r2SCAN+rVV10 run on Y2MnTe4 (R-3m) (remark: the magnetic order is undecided) finished: magnetic moment per atom = 0.71 μB per atom
r²SCAN run on KTa50Te10 (potassium tantalum telluride) (I4/m) finished: modulus of elasticity in shear = 28 GPa, E = 70 GPa
r²SCAN run on HfTi10MnB24 (hafnium titanium manganese boride) (Cmmm) finished: K0 = 251 GPa
r²SCAN run on Pt4O5 (platinum oxide) (P4_2/m) finished: volume per atom = 12.6 Å³/atom
r²SCAN run on GaNbWO6 (P21) finished: density = 7.55 g/cc, energy relative to the most stable decomposition products = 26 meV/atom, energy of cohesion = 6.19 eV atom⁻¹
r²SCAN run on NaZn2Po2 (C2/m), no spin finished: formation energy from the elements = -0.37 eV atom⁻¹
HSE run on In6ReO12 (R-3) finished: volume per atom = 12.2 Å³/atom
r²SCAN run on CaCoC (P42/mmc) finished: formation energy from the elements = 0.13 eV atom⁻¹
r²SCAN run on NiMo2N3 (nickel molybdenum nitride) (P6_3/mmc) finished: formation energy from the elements = -0.33 eV atom⁻¹
r²SCAN run on GdInO2 (gadolinium indium oxide) (R-3m) finished: density = 7.34 g/cc, energy relative to the most stable decomposition products = 324 meV/atom, energy of cohesion = 5.41 eV atom⁻¹
DFT-LDA run on Cu2Cr3TeS4 (P6/mmm) finished: E(lowest collinear) − E(noncollinear) = 25.0 meV per magnetic atom, stabilisation energy of non-collinear magnetic order at fixed crystal structure = 27.9 meV per magnetic atom, energy lowering from the most stable planar or collinear to a non-coplanar spin structure = 0.0 meV per magnetic atom, energy gain of the lowest magnetic state found (collinear or noncollinear) over the trial's own order = 25.0 meV per magnetic atom, spin-spin angle θij of the nearest noncollinear pair = 120 degrees, energy of the FM state above the lowest magnetic order (collinear or noncollinear) = 138 meV per magnetic atom
r2SCAN+rVV10 run on Ag5TiS4 (silver titanium sulfide) (P-1) finished: density = 6.31 g/cc, energy relative to the most stable decomposition products = 51 meV/atom, energy of cohesion = 3.77 eV atom⁻¹, electronic density of states at the Fermi level N(EF) = 0.24 per eV per atom
the RPA on the volume (on r2SCAN's orbitals) run on Co4GeSi (Pmn21) finished: RPA equilibrium volume = 11.25 Å³/atom
r2SCAN+rVV10 run on TiMn3RuP4 (titanium manganese ruthenium phosphide) (C2/m) finished: magnetic moment per atom = 0.00 μB per atom
r2SCAN+U run on Cu2TcO3 (P63/mcm) finished: density = 6.21 g/cc, energy relative to the most stable decomposition products = 86 meV/atom
r2SCAN+rVV10 run on TaNb2Te5 (tantalum niobium telluride) (Pnma) finished: density = 8.04 g/cc, energy relative to the most stable decomposition products = 10 meV/atom, energy of cohesion = 4.80 eV atom⁻¹, electronic density of states at the Fermi level N(EF) = 0.55 per eV per atom
HSE run on C23F12K2NPSi (P1) finished: calculated lowest direct bandgap = 0.32 eV
the RPA on two polymorphs run on Ca3N2 (C2/m) finished: random phase approximation correction to the energy above the starting structure = 0.0 meV/atom, energy with respect to the starting phase in the random-phase approximation = 0.0 meV/atom
r2SCAN+rVV10 run on BiAl3Te3 (R-3m) finished: modulus of elasticity in shear = 13 GPa, E = 32 GPa
HSE run on MgAl2Se4 (magnesium aluminum selenide) (R-3m) finished: calculated lowest direct bandgap = 2.09 eV, calculated energy gap including spin-orbit interaction = 1.94 eV
r2SCAN, Reuss's bound at 300 K run on SiN2 (Pa-3) finished: r2SCAN Reuss-averaged bulk modulus at room temperature = 339.1 GPa; vs experiment: bulk modulus = 354 GPa
r²SCAN run on TiBN2 (Amm2) finished: volume per atom = 9.8 Å³/atom
HSE run on Cs10Pb5Rb2S4Sn3Ti (P-1) finished: calculated lowest direct bandgap = 1.47 eV
r2SCAN+rVV10 run on In2Sn2S5 (indium tin sulfide) (Pmmn) finished: volume per atom = 24.3 Å³/atom
r²SCAN run on BiCr2O5 (bismuth chromium oxide) (P2_1/c) finished: modulus of elasticity in shear = 69 GPa, E = 179 GPa
r²SCAN run on inverse Heusler CoCr2Ga finished: magnetic moment per atom = 0.03 μB per atom
spin-polarised G0W0 from HSE06 (with r2SCAN+U's spin-orbit coupling added) run on HgNiO2 (mercury nickel oxide) (R-3m), start: HSE06 finished: fundamental gap from one-shot GW on top of HSE06 including spin–orbit effects = 2.17 eV, splitting between majority- and minority-spin CBMs (HSE06-based G0W0, SOC included) = 0.00 eV, separation between the CBM and the lowest empty d state in spin-orbit-corrected one-shot GW starting from HSE06 = 3.04 eV
r²SCAN run on Mg3Hf5B8 (magnesium hafnium boride) (P-6m2) finished: density = 8.40 g/cc, energy of cohesion = 6.19 eV atom⁻¹, electronic density of states at the Fermi level N(EF) = 0.141 per eV per atom
r2SCAN+rVV10 run on Cs2Pb5B4Se12 (P1) finished: volume per atom = 30.8 Å³/atom
r²SCAN run on U-Co-Ni compound U5Co3Ni (P3m1) finished: calculated band-gap energy = 0.00 eV
r²SCAN run on HfNbMn3Fe (P63mc), (10-10) surface finished: surface formation energy = 2.27 J/m^2
r2SCAN+U run on NiAl2O5 (nickel aluminum oxide) (Pnnm) finished: density = 3.41 g/cc, energy relative to the most stable decomposition products = 179 meV/atom